Relaxed structures from a DFT study of Ru on Zr's site in PbZrO3 (Pbam)

They can include metastable forms and reference structures, such as a clean host or a free molecule. Learned potentials proposed many of the starting structures, and made any amorphous part.

A periodic cell (O96Pb32RuZr31, charge -4, atomic moments summing to 2 μB), relaxed in r2SCAN:
160
Lattice="0 11.8259 -8.2202 0 -11.8259 -8.2202 -11.8314 0 -8.2202" pbc="T T T"
O -8.926 0.007 -22.483
Pb -10.573 1.652 -20.778
O -10.574 -1.806 -20.571
O -10.165 3.957 -20.421
O -5.903 -0.016 -18.842
O -8.834 -0.063 -18.595
Zr -10.386 -7.37 -18.531
O -9.047 -3.089 -18.465
Zr -10.293 -1.475 -18.505
Zr -7.475 1.46 -18.497
Zr -10.397 4.468 -18.472
O -6.07 -2.819 -18.302
O -5.768 2.806 -18.279
O -11.665 -8.96 -18.238
O -11.707 2.86 -18.13
O -8.777 2.973 -18.076
O -10.022 -6.88 -16.569
O -7.677 -4.607 -16.45
Pb -7.116 -1.51 -16.5
Pb -4.718 1.518 -16.453
Pb -10.591 1.586 -16.457
Pb -7.674 4.398 -16.455
Pb -10.069 7.44 -16.475
Pb -10.589 -10.244 -16.418
Pb -10.151 -4.51 -16.372
O -10.623 -1.225 -16.439
O -4.744 -1.113 -16.444
O -7.058 1.072 -16.429
O -10.038 4.819 -16.402
O -7.669 7.071 -16.44
Pb -7.856 -7.404 -16.244
O -11.667 2.866 -14.712
O -8.714 3.043 -14.698
O -8.571 -8.829 -14.584
O -3.132 -3.083 -14.647
O -6.151 -2.695 -14.611
O -5.745 2.805 -14.648
O -9.059 8.739 -14.614
O -11.547 -9.237 -14.489
O -9.135 -3.137 -14.476
O -2.771 3.113 -14.492
Zr -4.499 -7.392 -14.399
Ru -11.387 -7.228 -14.424
O -11.481 -5.258 -14.414
Zr -7.285 -4.42 -14.392
Zr -10.312 -1.46 -14.397
Zr -4.388 -1.501 -14.384
Zr -1.572 1.414 -14.387
Zr -7.448 1.47 -14.374
Zr -4.484 4.43 -14.389
Zr -10.398 4.459 -14.361
Zr -7.326 7.386 -14.403
Zr -10.324 10.352 -14.403
O -5.81 -5.815 -14.286
O -8.832 -0.047 -14.231
O -3.028 0.027 -14.202
O -11.817 5.917 -14.225
O -5.919 5.916 -14.226
O -8.724 -5.849 -14.052
O -0.116 -0.107 -14.081
O -2.943 -5.931 -14
O -5.899 0.03 -13.954
O -11.763 0.074 -13.985
O -8.835 5.895 -13.999
O -2.999 5.957 -14.03
Pb -7.945 -7.491 -12.644
Pb -10.069 -4.519 -12.605
Pb -1.558 4.396 -12.557
O -4.349 -7.711 -12.351
Pb -7.096 -1.451 -12.375
O -10.178 4.036 -12.351
O -7.462 7.75 -12.357
Pb -4.769 -10.267 -12.278
O -7.275 -10.097 -12.318
Pb -1.828 -7.408 -12.267
Pb -4.17 -4.523 -12.345
O -1.62 -4.065 -12.34
O -7.41 -4.035 -12.331
O -4.589 -1.86 -12.328
O -10.542 -1.825 -12.324
Pb -1.151 -1.448 -12.284
Pb -10.647 1.435 -12.272
Pb -4.77 1.467 -12.324
O -1.272 1.835 -12.322
O -7.261 1.85 -12.325
O -4.572 4.145 -12.324
Pb -7.606 4.526 -12.323
Pb -4.18 7.262 -12.316
Pb -10.007 7.439 -12.301
O -4.558 9.954 -12.335
Pb -7.031 10.336 -12.258
O -8.85 5.927 -10.751
O -2.982 -5.905 -10.691
O -5.922 -0.013 -10.679
O -11.826 0.021 -10.636
O -8.857 -5.932 -10.549
O -0.01 -5.917 -10.473
O -0.066 -0.067 -10.54
O -3.113 6.061 -10.502
O -5.833 -5.828 -10.406
O -8.878 0.009 -10.442
O -2.973 0.02 -10.436
O -5.959 5.888 -10.424
O -0.047 5.871 -10.399
Zr -1.544 -10.334 -10.275
O -2.876 -8.807 -10.279
Zr -4.503 -7.384 -10.254
Zr -7.359 -4.481 -10.33
Zr -1.429 -4.446 -10.299
Zr -10.292 -1.479 -10.29
Zr -4.384 -1.47 -10.288
Zr -7.453 1.489 -10.259
Zr -1.509 1.485 -10.289
Zr -4.481 4.423 -10.308
Zr -7.344 7.384 -10.274
Zr -1.419 7.369 -10.293
Zr -4.337 10.361 -10.288
O -0.185 -2.853 -10.073
O -3.132 -3.089 -10.003
O -8.98 -3.016 -9.975
O -6.053 -2.85 -9.953
O -5.735 2.793 -10.01
O -8.729 3.058 -9.968
O -3.055 8.813 -9.977
O -0.149 8.965 -9.966
O -2.859 3.017 -9.926
Pb -4.239 -4.401 -8.277
Pb -7.132 -1.594 -8.268
Pb -1.23 -1.448 -8.309
Pb -4.647 1.546 -8.266
Pb -4.137 7.337 -8.319
O -1.234 -10.574 -8.212
O -4.271 -7.11 -8.223
O -1.747 -4.833 -8.232
O -10.642 -1.1 -8.231
O -4.7 -1.093 -8.229
O -7.076 1.086 -8.234
O -1.218 1.101 -8.205
Pb -1.726 4.355 -8.239
O -4.154 4.777 -8.21
O -1.77 7.028 -8.216
Pb -1.198 10.253 -8.226
Pb -1.523 -7.353 -8.132
O -3.147 -3.068 -6.501
O -6.05 -2.851 -6.475
O -0.157 8.943 -6.495
O -5.679 2.765 -6.37
O -2.771 3.084 -6.403
O -0.349 -2.613 -6.328
Zr -1.502 -4.359 -6.191
Zr -4.373 -1.451 -6.176
Zr -7.4 1.374 -6.193
Zr -1.508 1.487 -6.164
Zr -1.429 7.36 -6.157
O -2.884 -0.041 -5.987
O -5.885 -0.051 -5.767
Pb -1.162 -1.444 -4.197
O -1.634 -4.122 -4.115
O -1.261 1.842 -4.12
O -2.953 0.016 -2.22

A periodic cell (O96Pb32RuZr31, charge -3, atomic moments summing to 1 μB), relaxed in r2SCAN:
160
Lattice="0 11.8259 -8.2202 0 -11.8259 -8.2202 -11.8314 0 -8.2202" pbc="T T T"
O -8.956 -0.003 -22.454
Pb -10.62 1.557 -20.783
O -10.559 -1.865 -20.553
O -10.567 4.118 -20.542
O -5.904 -0.002 -18.849
O -8.811 -0.093 -18.609
Zr -10.45 -7.384 -18.51
Zr -7.375 -4.467 -18.455
Zr -10.307 -1.473 -18.484
Zr -7.493 1.465 -18.504
Zr -10.443 4.448 -18.506
O -9.093 -3.117 -18.436
O -6.146 -2.794 -18.301
O -11.713 -8.986 -18.24
O -5.794 2.818 -18.238
O -8.819 2.997 -18.235
O -11.746 2.865 -18.104
Pb -7.141 -1.518 -16.47
Pb -4.74 1.545 -16.458
Pb -7.707 4.412 -16.474
Pb -10.108 7.422 -16.452
Pb -10.577 -10.302 -16.447
O -10.364 -7.023 -16.436
O -7.702 -4.626 -16.422
O -10.632 -1.189 -16.432
O -4.769 -1.136 -16.433
O -7.099 1.109 -16.426
O -1.242 1.15 -16.428
Pb -10.634 1.577 -16.438
O -10.077 4.776 -16.421
O -7.711 7.004 -16.429
Pb -10.226 -4.499 -16.261
Pb -7.964 -7.411 -16.218
O -11.673 2.839 -14.669
O -3.164 -3.088 -14.621
O -6.158 -2.744 -14.597
O -5.701 2.786 -14.621
O -8.702 3.074 -14.637
O -9.061 8.722 -14.622
O -11.501 -9.333 -14.534
O -8.637 -8.824 -14.52
O -9.162 -3.134 -14.484
O -2.692 3.117 -14.5
Zr -4.527 -7.395 -14.381
Ru -10.968 -7.329 -14.384
Zr -7.331 -4.427 -14.368
Zr -4.412 -1.499 -14.368
Zr -10.333 -1.438 -14.375
Zr -1.556 1.381 -14.391
Zr -7.463 1.474 -14.37
Zr -4.463 4.436 -14.372
Zr -10.426 4.459 -14.363
Zr -7.346 7.361 -14.383
Zr -10.336 10.31 -14.381
O -11.524 -5.303 -14.303
O -5.923 -5.902 -14.233
O -8.863 -0.013 -14.206
O -3.029 0.01 -14.184
O -5.907 5.902 -14.24
O -8.817 -5.887 -14.091
O -2.914 5.916 -14.069
O -2.992 -5.92 -13.982
O -0.094 -0.111 -13.977
O -11.796 0.065 -13.963
O -8.855 5.869 -14.012
O -5.932 0.015 -13.947
Pb -7.957 -7.452 -12.609
Pb -1.419 4.361 -12.632
Pb -10.123 -4.483 -12.532
Pb -4.788 -10.31 -12.293
O -7.248 -10.065 -12.315
O -4.347 -7.737 -12.328
Pb -1.853 -7.406 -12.29
Pb -4.177 -4.502 -12.305
O -7.477 -4.081 -12.317
O -1.65 -4.073 -12.326
O -4.618 -1.857 -12.311
O -10.551 -1.842 -12.31
Pb -7.099 -1.459 -12.316
Pb -10.68 1.45 -12.293
Pb -4.791 1.475 -12.335
O -7.272 1.871 -12.308
O -1.291 1.864 -12.318
O -10.226 4.051 -12.328
O -4.478 4.13 -12.316
Pb -7.687 4.496 -12.337
Pb -4.148 7.275 -12.275
O -7.526 7.691 -12.334
O -4.591 9.94 -12.322
Pb -1.181 -1.464 -12.243
Pb -10.039 7.446 -12.224
Pb -7.066 10.295 -12.22
O -2.998 -5.907 -10.67
O -5.934 0.002 -10.652
O -8.875 -5.98 -10.593
O -0.042 -0.04 -10.589
O -8.88 5.869 -10.607
O -0.027 -5.904 -10.507
O -3.066 5.998 -10.523
O -5.871 -5.86 -10.374
O -8.872 -0.024 -10.432
O -2.966 -0.011 -10.428
O -5.927 5.931 -10.41
Zr -1.566 -10.33 -10.255
Zr -7.382 -4.496 -10.307
Zr -1.447 -4.454 -10.279
Zr -10.304 -1.484 -10.273
Zr -4.403 -1.468 -10.265
Zr -1.527 1.482 -10.284
Zr -4.495 4.43 -10.296
O -0.034 5.919 -10.332
Zr -1.447 7.36 -10.27
Zr -4.369 10.36 -10.274
O -2.884 -8.813 -10.178
Zr -4.499 -7.397 -10.228
Zr -7.479 1.494 -10.25
O -0.216 -2.837 -10.056
O -3.171 -3.107 -9.995
O -6.117 -2.84 -9.982
O -5.779 2.819 -9.992
O -3.148 8.755 -9.995
O -0.206 8.999 -9.987
O -9.031 -3.058 -9.947
O -8.792 3.043 -9.929
O -2.87 3.013 -9.931
Pb -7.158 -1.593 -8.25
Pb -1.263 -1.458 -8.277
Pb -4.697 1.557 -8.254
Pb -4.17 7.358 -8.271
O -4.221 -7.116 -8.204
O -1.716 -4.83 -8.215
Pb -4.22 -4.439 -8.239
O -10.679 -1.122 -8.211
O -4.747 -1.119 -8.217
O -7.122 1.097 -8.215
O -1.21 1.093 -8.197
Pb -1.756 4.363 -8.236
O -4.174 4.778 -8.193
O -1.809 7.054 -8.199
Pb -1.231 10.248 -8.228
Pb -1.438 -7.356 -7.999
O -3.165 -3.067 -6.497
O -6.092 -2.864 -6.451
O -0.179 8.942 -6.47
O -0.317 -2.628 -6.374
O -5.732 2.783 -6.386
O -2.793 3.079 -6.393
Zr -1.484 -4.323 -6.161
Zr -4.407 -1.466 -6.16
Zr -7.437 1.368 -6.17
Zr -1.547 1.471 -6.152
Zr -1.456 7.364 -6.141
O -2.933 -0.038 -5.994
O -0.036 5.892 -6.012
O -5.913 -0.042 -5.754
O -1.664 -4.084 -4.092
Pb -1.187 -1.413 -4.091
O -1.316 1.824 -4.107
O -0.001 0.009 -2.424
O -2.938 -0.037 -2.22

A periodic cell (O96Pb32RuZr31, charge -1, atomic moments summing to 1 μB), relaxed in r2SCAN:
160
Lattice="0 11.8259 -8.2202 0 -11.8259 -8.2202 -11.8314 0 -8.2202" pbc="T T T"
O -8.858 -0.035 -22.44
O -11.829 0.001 -22.231
O -10.517 -1.865 -20.551
Pb -10.688 1.562 -20.633
O -10.303 4.153 -20.575
O -5.918 -0.007 -18.879
O -8.854 -0.028 -18.635
Zr -10.422 -7.384 -18.484
Zr -10.297 -1.473 -18.496
Zr -7.454 1.454 -18.498
Zr -10.42 4.436 -18.51
O -11.645 -9.021 -18.255
O -9.082 -3.113 -18.254
O -11.65 2.808 -18.253
O -8.692 3.087 -18.292
O -6.123 -2.821 -18.245
O -5.722 2.805 -18.244
Pb -10.602 -10.198 -16.361
Pb -7.737 -7.445 -16.378
O -10.128 -7.111 -16.417
O -7.704 -4.799 -16.439
Pb -10.106 -4.457 -16.392
Pb -7.141 -1.538 -16.44
O -10.664 -1.126 -16.44
O -4.749 -1.143 -16.437
O -7.101 1.133 -16.441
O -1.176 1.159 -16.433
Pb -10.624 1.519 -16.439
Pb -4.706 1.525 -16.445
Pb -7.678 4.384 -16.449
O -10.064 4.757 -16.444
O -7.704 7.023 -16.443
Pb -10.095 7.439 -16.448
O -11.64 -8.981 -14.6
O -8.743 -8.794 -14.564
O -9.061 -3.094 -14.65
O -3.159 -3.096 -14.631
O -6.114 -2.834 -14.634
O -11.645 2.807 -14.628
O -5.725 2.802 -14.635
O -8.686 3.089 -14.623
O -2.77 3.099 -14.618
O -9.071 8.72 -14.635
Zr -7.453 -10.375 -14.383
Ru -10.332 -7.403 -14.386
Zr -4.502 -7.384 -14.383
Zr -7.344 -4.446 -14.381
Zr -10.297 -1.479 -14.38
Zr -4.378 -1.463 -14.383
Zr -7.458 1.461 -14.383
Zr -1.534 1.475 -14.387
Zr -10.417 4.439 -14.38
Zr -4.5 4.435 -14.38
Zr -7.352 7.365 -14.386
Zr -10.297 10.351 -14.387
O -11.83 -5.92 -14.227
O -5.928 -5.924 -14.239
O -8.874 -0.01 -14.226
O -2.966 0.013 -14.235
O -5.921 5.907 -14.24
O -8.928 -5.924 -14.072
O -2.973 -5.913 -13.999
O -5.928 -0.013 -14.002
O -8.881 5.899 -14.004
O -2.966 5.906 -14.011
Pb -7.793 -7.435 -12.39
Pb -10.12 -4.581 -12.415
Pb -1.711 4.463 -12.402
Pb -4.761 -10.367 -12.328
O -7.227 -9.996 -12.327
O -4.293 -7.764 -12.33
Pb -1.816 -7.394 -12.32
Pb -4.129 -4.457 -12.329
O -7.569 -4.114 -12.344
O -1.642 -4.074 -12.334
O -10.523 -1.861 -12.332
O -4.593 -1.843 -12.334
Pb -7.078 -1.472 -12.317
Pb -1.147 -1.455 -12.323
Pb -10.682 1.457 -12.32
Pb -4.764 1.472 -12.32
O -7.242 1.838 -12.333
O -1.324 1.848 -12.33
O -10.22 4.071 -12.325
O -4.306 4.065 -12.335
Pb -7.732 4.433 -12.313
Pb -10.038 7.38 -12.319
Pb -4.101 7.373 -12.346
O -7.563 7.731 -12.328
O -4.593 9.984 -12.329
Pb -7.076 10.346 -12.336
O -8.9 -5.917 -10.656
O -2.975 -5.909 -10.673
O -5.924 -0.01 -10.657
O -0.004 -0.009 -10.662
O -2.959 5.904 -10.659
O -8.888 5.899 -10.629
O -8.866 -0.018 -10.464
O -5.926 -5.923 -10.416
O -0.018 -5.919 -10.441
O -2.967 -0.007 -10.435
O -5.923 5.904 -10.425
O -0.015 5.912 -10.402
Zr -1.538 -10.362 -10.272
Zr -4.496 -7.383 -10.267
Zr -7.362 -4.464 -10.297
Zr -1.433 -4.449 -10.284
Zr -10.293 -1.477 -10.279
Zr -4.386 -1.476 -10.279
Zr -7.461 1.462 -10.279
Zr -1.534 1.455 -10.278
Zr -4.488 4.442 -10.294
Zr -7.348 7.37 -10.268
Zr -1.438 7.374 -10.266
Zr -4.387 10.355 -10.274
O -6.127 -2.824 -10.056
O -2.759 -8.727 -10.039
O -9.051 -3.082 -9.984
O -3.161 -3.104 -10.032
O -0.207 -2.82 -10.028
O -5.718 2.797 -10.043
O -8.686 3.091 -10.048
O -2.781 3.069 -10.006
O -3.162 8.724 -10.03
O -0.201 9.005 -10.02
Pb -1.685 -7.445 -8.177
O -4.134 -7.06 -8.217
O -1.786 -4.795 -8.23
Pb -4.168 -4.396 -8.206
Pb -7.136 -1.555 -8.232
Pb -1.219 -1.544 -8.211
O -4.747 -1.154 -8.224
O -10.654 -1.149 -8.22
O -7.111 1.136 -8.224
O -1.176 1.13 -8.219
Pb -4.707 1.535 -8.23
Pb -1.757 4.369 -8.225
O -4.142 4.77 -8.221
O -1.801 7.039 -8.213
Pb -4.184 7.434 -8.214
Pb -1.204 10.303 -8.221
O -3.154 -3.105 -6.405
O -6.119 -2.828 -6.405
O -0.183 -2.826 -6.424
O -5.742 2.816 -6.414
O -2.778 3.082 -6.411
O -0.201 9.003 -6.418
Zr -1.379 -4.5 -6.164
Zr -4.38 -1.48 -6.167
Zr -1.54 1.458 -6.16
Zr -1.431 7.377 -6.162
O -2.967 -0.006 -6.02
O -0.009 5.908 -6.015
O -5.924 -0.01 -5.78
O -0.007 -0.011 -5.779
O -1.621 -4.092 -4.104
Pb -1.156 -1.485 -4.11
O -1.332 1.833 -4.109
O -0.015 -0.018 -2.449
O -2.968 -0.002 -2.187

A periodic cell (O96Pb32RuZr31, charge +1, atomic moments summing to 2.8 μB), relaxed in r2SCAN with forces of up to 0.11 eV/Å left:
160
Lattice="0 11.8259 -8.2202 0 -11.8259 -8.2202 -11.8314 0 -8.2202" pbc="T T T"
O -8.864 0.002 -22.428
O -11.799 0.064 -22.226
O -10.309 4.154 -20.655
O -10.51 -1.849 -20.551
Pb -10.675 1.49 -20.543
O -11.819 0.013 -18.893
O -5.922 0.004 -18.884
O -8.87 -0.001 -18.656
O -11.824 5.92 -18.638
Zr -10.415 -7.384 -18.493
Zr -10.294 -1.468 -18.492
Zr -7.451 1.465 -18.505
Zr -10.415 4.451 -18.504
O -11.632 2.815 -18.281
O -8.678 3.122 -18.348
O -9.072 -3.1 -18.237
O -6.119 -2.812 -18.244
O -5.722 2.815 -18.248
O -10.077 4.741 -16.459
Pb -10.601 -10.245 -16.421
Pb -7.672 -7.41 -16.413
O -7.696 -4.803 -16.433
Pb -10.092 -4.411 -16.419
Pb -7.139 -1.514 -16.448
O -10.655 -1.127 -16.438
O -4.751 -1.139 -16.435
O -7.112 1.159 -16.444
Pb -10.627 1.528 -16.44
Pb -4.707 1.539 -16.446
Pb -7.666 4.389 -16.447
O -7.701 7.028 -16.445
Pb -10.092 7.446 -16.437
O -10.121 -7.115 -16.336
O -11.579 -8.85 -14.633
O -9.065 -3.109 -14.648
O -3.153 -3.084 -14.63
O -6.109 -2.838 -14.63
O -0.2 -2.795 -14.627
O -11.641 2.807 -14.615
O -5.719 2.812 -14.623
O -8.685 3.106 -14.613
O -2.743 3.103 -14.61
O -9.06 8.741 -14.637
O -8.791 -8.698 -14.544
Zr -7.459 -10.356 -14.368
Ru -10.342 -7.383 -14.375
Zr -4.506 -7.371 -14.381
Zr -7.341 -4.428 -14.388
Zr -10.293 -1.472 -14.38
Zr -4.385 -1.466 -14.381
Zr -7.458 1.472 -14.379
Zr -1.555 1.451 -14.37
Zr -10.417 4.445 -14.379
Zr -4.486 4.44 -14.382
Zr -7.341 7.371 -14.384
Zr -10.292 10.369 -14.385
O -11.749 -6.022 -14.269
O -5.96 -5.932 -14.227
O -8.872 -0.006 -14.225
O -2.962 0.015 -14.234
O -5.909 5.912 -14.235
O -8.964 -5.975 -14.074
O -2.973 -5.9 -14.005
O -5.929 -0.007 -13.998
O -8.883 5.908 -14.015
O -2.935 5.905 -14.018
Pb -4.752 -10.361 -12.325
O -7.219 -9.958 -12.334
O -4.297 -7.754 -12.333
Pb -7.704 -7.386 -12.317
Pb -1.815 -7.385 -12.325
Pb -10.059 -4.476 -12.331
Pb -4.117 -4.448 -12.323
O -7.598 -4.125 -12.35
O -1.631 -4.07 -12.329
O -10.51 -1.863 -12.33
O -4.592 -1.829 -12.33
Pb -1.143 -1.485 -12.314
Pb -7.072 -1.447 -12.307
Pb -10.687 1.461 -12.328
Pb -4.775 1.483 -12.313
O -7.25 1.854 -12.323
O -1.319 1.861 -12.336
O -10.227 4.092 -12.312
O -4.285 4.079 -12.327
Pb -1.76 4.425 -12.344
Pb -7.717 4.454 -12.325
Pb -10.033 7.382 -12.325
Pb -4.087 7.372 -12.34
O -7.565 7.728 -12.326
O -4.598 10 -12.333
Pb -7.074 10.361 -12.34
O -8.897 -5.92 -10.669
O -2.973 -5.899 -10.663
O -5.929 0.002 -10.635
O -8.889 5.902 -10.597
O -2.96 5.916 -10.648
O -5.945 -5.936 -10.439
O -0.009 -5.922 -10.404
O -8.882 0.006 -10.44
O -2.955 -0.005 -10.432
O -5.927 5.909 -10.419
Zr -1.536 -10.356 -10.271
Zr -4.491 -7.378 -10.271
Zr -7.351 -4.452 -10.282
Zr -1.425 -4.449 -10.276
Zr -10.295 -1.465 -10.276
Zr -4.378 -1.469 -10.274
Zr -7.465 1.477 -10.268
Zr -1.539 1.465 -10.277
Zr -4.492 4.452 -10.279
Zr -7.341 7.381 -10.271
Zr -1.425 7.373 -10.273
Zr -4.384 10.36 -10.275
O -6.121 -2.825 -10.054
O -3.151 8.731 -10.051
O -2.759 -8.721 -10.042
O -9.076 -3.105 -10.025
O -3.152 -3.098 -10.02
O -0.203 -2.807 -10.035
O -11.625 2.8 -10.037
O -5.733 2.822 -10.025
O -8.696 3.108 -10.004
O -2.771 3.09 -10.024
O -0.195 9.008 -10.018
O -1.152 -10.627 -8.194
Pb -1.697 -7.454 -8.199
O -4.132 -7.057 -8.219
O -1.765 -4.786 -8.214
Pb -4.155 -4.396 -8.205
Pb -7.124 -1.528 -8.218
Pb -1.21 -1.545 -8.204
O -4.74 -1.155 -8.216
O -10.648 -1.124 -8.22
O -1.17 1.147 -8.222
O -7.135 1.168 -8.206
Pb -4.724 1.544 -8.212
Pb -1.758 4.381 -8.215
O -4.141 4.782 -8.216
O -1.784 7.056 -8.217
Pb -4.169 7.44 -8.228
Pb -1.204 10.298 -8.232
O -3.105 -3.108 -6.386
O -0.16 -2.869 -6.429
O -6.104 -2.824 -6.403
O -5.776 2.853 -6.428
O -2.786 3.086 -6.408
Zr -1.381 -4.497 -6.166
Zr -4.367 -1.482 -6.162
Zr -1.544 1.462 -6.16
Zr -1.425 7.386 -6.162
O -2.968 -0.002 -6.016
O -0.002 5.918 -6.019
O -5.932 0.014 -5.802
O -0.014 -0.026 -5.785
O -1.583 -4.112 -4.121
Pb -1.153 -1.483 -4.106
O -1.332 1.833 -4.106
O -0.015 -0.015 -2.44
O -2.966 0.008 -2.18

A periodic cell (O96Pb32RuZr31, charge +3, atomic moments summing to 0.9 μB), relaxed in r2SCAN with forces of up to 0.12 eV/Å left:
160
Lattice="0 11.8259 -8.2202 0 -11.8259 -8.2202 -11.8314 0 -8.2202" pbc="T T T"
O -8.861 0.01 -22.411
O -11.766 0.12 -22.233
O -10.293 4.143 -20.709
O -10.514 -1.843 -20.555
Pb -10.689 1.456 -20.496
O -11.796 0.039 -18.911
O -5.936 0.003 -18.885
O -8.888 0.024 -18.682
O -11.808 5.935 -18.658
Zr -10.404 -7.383 -18.501
Zr -10.291 -1.468 -18.492
Zr -7.442 1.461 -18.505
Zr -10.416 4.462 -18.476
O -8.634 3.172 -18.408
O -11.615 2.814 -18.312
O -5.701 2.807 -18.255
O -9.069 -3.094 -18.217
O -6.114 -2.82 -18.246
Pb -10.594 -10.33 -16.456
Pb -7.143 -1.502 -16.472
O -10.073 4.723 -16.463
O -7.701 7.019 -16.454
Pb -7.612 -7.424 -16.439
O -7.716 -4.827 -16.425
Pb -10.088 -4.397 -16.437
O -10.654 -1.119 -16.444
O -4.762 -1.124 -16.437
O -7.121 1.176 -16.445
Pb -10.633 1.52 -16.435
Pb -4.712 1.531 -16.446
Pb -7.638 4.392 -16.416
Pb -10.097 7.442 -16.426
O -10.122 -7.054 -16.296
O -11.481 -8.737 -14.658
O -9.084 -3.137 -14.653
O -8.802 -8.663 -14.568
O -3.145 -3.079 -14.635
O -6.106 -2.836 -14.644
O -0.199 -2.779 -14.637
O -11.634 2.799 -14.606
O -5.711 2.813 -14.615
O -8.673 3.12 -14.592
O -2.697 3.12 -14.588
O -9.055 8.751 -14.646
Zr -7.454 -10.355 -14.367
Ru -10.317 -7.355 -14.374
Zr -4.506 -7.369 -14.378
Zr -7.316 -4.404 -14.395
Zr -10.296 -1.471 -14.389
Zr -4.402 -1.484 -14.381
Zr -1.594 1.398 -14.36
Zr -7.462 1.469 -14.37
Zr -10.416 4.44 -14.373
Zr -4.476 4.441 -14.378
Zr -7.335 7.375 -14.388
Zr -10.288 10.374 -14.375
O -11.698 -6.032 -14.25
O -5.97 -5.934 -14.239
O -8.878 -0.007 -14.224
O -2.981 0.006 -14.229
O -11.828 5.92 -14.239
O -5.914 5.9 -14.245
O -9.016 -6.013 -14.088
O -2.97 -5.897 -14.004
O -5.94 -0.008 -13.987
O -8.884 5.914 -14.022
O -2.923 5.911 -14.016
O -7.623 -4.134 -12.359
Pb -7.073 10.344 -12.353
Pb -4.737 -10.359 -12.322
O -7.199 -9.926 -12.336
O -4.303 -7.757 -12.331
Pb -1.798 -7.384 -12.322
Pb -10.054 -4.402 -12.282
Pb -4.115 -4.449 -12.333
O -1.626 -4.057 -12.328
O -10.511 -1.895 -12.329
O -4.599 -1.827 -12.326
Pb -1.153 -1.548 -12.279
Pb -7.079 -1.427 -12.289
Pb -10.679 1.479 -12.323
Pb -4.786 1.482 -12.31
O -7.255 1.859 -12.313
O -1.306 1.879 -12.346
O -10.233 4.096 -12.304
O -4.276 4.088 -12.325
Pb -1.775 4.41 -12.328
Pb -7.699 4.45 -12.342
Pb -10.034 7.368 -12.337
Pb -4.088 7.37 -12.329
O -7.569 7.715 -12.325
O -4.591 10.008 -12.334
Pb -7.642 -7.427 -12.205
O -8.918 -5.911 -10.708
O -2.989 -5.878 -10.667
O -5.939 -0.002 -10.628
O -8.898 5.905 -10.59
O -2.968 5.934 -10.635
O -5.991 -5.991 -10.463
O -0.025 -5.944 -10.394
O -8.913 0.034 -10.415
O -2.941 -0.014 -10.434
O -5.938 5.896 -10.406
Zr -1.528 -10.358 -10.271
Zr -4.476 -7.383 -10.27
Zr -7.347 -4.452 -10.281
Zr -1.424 -4.455 -10.27
Zr -10.307 -1.463 -10.275
Zr -4.373 -1.472 -10.271
Zr -7.466 1.483 -10.257
Zr -1.545 1.469 -10.28
Zr -4.489 4.451 -10.274
Zr -7.341 7.377 -10.27
Zr -1.42 7.372 -10.275
Zr -4.384 10.36 -10.275
O -9.097 -3.128 -10.064
O -6.114 -2.845 -10.056
O -0.22 -2.781 -10.065
O -2.721 -8.694 -10.048
O -3.14 -3.09 -10.005
O -11.578 2.763 -10.032
O -5.74 2.831 -10.008
O -8.693 3.117 -9.957
O -2.764 3.096 -10.036
O -3.133 8.752 -10.042
O -0.18 9.002 -9.977
O -1.132 -10.587 -8.18
Pb -1.707 -7.463 -8.2
O -4.111 -7.066 -8.216
O -1.754 -4.806 -8.212
Pb -4.149 -4.392 -8.204
Pb -7.119 -1.524 -8.21
Pb -1.226 -1.537 -8.201
O -4.744 -1.159 -8.216
O -10.644 -1.063 -8.219
O -7.141 1.162 -8.2
O -1.162 1.153 -8.23
Pb -4.72 1.546 -8.2
Pb -1.76 4.381 -8.203
O -4.133 4.78 -8.215
O -1.773 7.06 -8.216
Pb -4.163 7.432 -8.237
Pb -1.223 10.265 -8.243
O -5.783 2.866 -6.451
O -3.09 -3.099 -6.397
O -0.158 -2.866 -6.443
O -6.099 -2.824 -6.397
O -2.788 3.081 -6.406
Zr -1.408 -4.456 -6.163
Zr -4.369 -1.475 -6.162
Zr -1.541 1.466 -6.158
Zr -1.423 7.381 -6.164
O -2.959 -0.005 -6.018
O -5.934 0.025 -5.806
O -0.015 -0.038 -5.781
O -1.579 -4.097 -4.119
Pb -1.177 -1.464 -4.118
O -1.33 1.83 -4.103
O -0.025 -0.029 -2.439
O -2.976 0.029 -2.171
